{"compound": "ordered Sn0.5Ge0.5Te", "space_group": "Pmn21", "method": "optB86b-vdW", "net spin moment [Bohr magnetons per atom]": 0.0}
{"compound": "RbSc10O3", "space_group": "R3m", "method": "r2SCAN", "E_f [eV per atom]": -1.3}
{"compound": "Ni(HCO2)2·2H2O", "space_group": "P21/c", "method": "r2SCAN+U", "mass per unit volume [g/cm^3]": 2.23, "energy relative to competing phases [meV/atom]": 73}
{"compound": "CuTa23N12", "space_group": "Pm", "system": "spin-unpolarized", "method": "r2SCAN", "mass per unit volume [g/cm^3]": 15.30, "atomisation energy per atom [eV per atom]": 7.75, "total density of states (TDOS) at E_F [per eV per atom]": 0.33}
{"compound": "Ni2SnSb", "space_group": "Pmma", "system": "(011) surface", "method": "r2SCAN", "remark": "on (011), next to Ni and Sn", "r²SCAN co-adsorption energy of adjacent H2 fragments [eV]": -0.18}
{"compound": "Ba2O", "space_group": "Ibam", "system": "(1 1 0) slab", "method": "r2SCAN+rVV10", "surface formation energy [J m⁻²]": 0.2}
{"compound": "Ba4Cu2MgScO5Te2F", "space_group": "P4/nmm", "system": "(001) surface", "method": "HSE06, as a correction to r2SCAN+rVV10", "ionization energy I from DFT-HSE06 [eV]": 1.69, "electron affinity χ of the lowest-energy surface calculated with HSE06 [eV]": -0.41}
{"compound": "Lu2Co2Ga", "space_group": "Immm", "system": "(0 0 1) slab", "method": "RPBE", "remark": "relaxed again to a volume 8% larger than its try's", "RPBE adsorption energy of N [eV]": -1.39}
{"compound": "Ra2Ba2O(O2)3", "space_group": "P4/nmm", "method": "HSE06", "calculated minimum direct band gap [eV]": 3.34, "calculated band gap including spin-orbit coupling [eV]": 3.04, "mass per unit volume [g/cm^3]": 6.92, "energy relative to competing phases [meV/atom]": 11}
{"compound": "silicon monoselenide", "space_group": "C2/m", "method": "HSE06", "calculated VBM–CBM gap [eV]": 1.4}
{"compound": "MoN2H2", "space_group": "R3m", "method": "r2SCAN+rVV10", "volume per atom [Å³ per atom]": 8}
{"compound": "Be2(BO3)F", "space_group": "R-3c", "method": "r2SCAN", "volume per atom [Å³ per atom]": 10, "measured": "volume 10.16 Å³/atom (153 K, diffraction)"}
{"compound": "LuYCu2O4", "space_group": "R-3m", "method": "r2SCAN, over all directions", "CBM effective mass [m₀]": 0.75}
{"compound": "Nb7MoN12", "space_group": "Pm", "method": "r2SCAN", "mass per unit volume [g/cm^3]": 7.64, "energy relative to competing phases [meV/atom]": 10, "atomisation energy per atom [eV per atom]": 6.46, "total density of states (TDOS) at E_F [per eV per atom]": 0.14}
{"compound": "BGSe", "space_group": "Pc", "system": "(0 1 0) slab", "method": "r2SCAN+rVV10", "surface formation energy [J m⁻²]": 0.6}
{"compound": "barium bismuthate", "space_group": "Pnnm", "method": "r2SCAN", "mass per unit volume [g/cm^3]": 7.54, "energy relative to competing phases [meV/atom]": 71, "atomisation energy per atom [eV per atom]": 4.49, "measured": "BaBiO3 (orthorhombic): density 7.88 g/cm³"}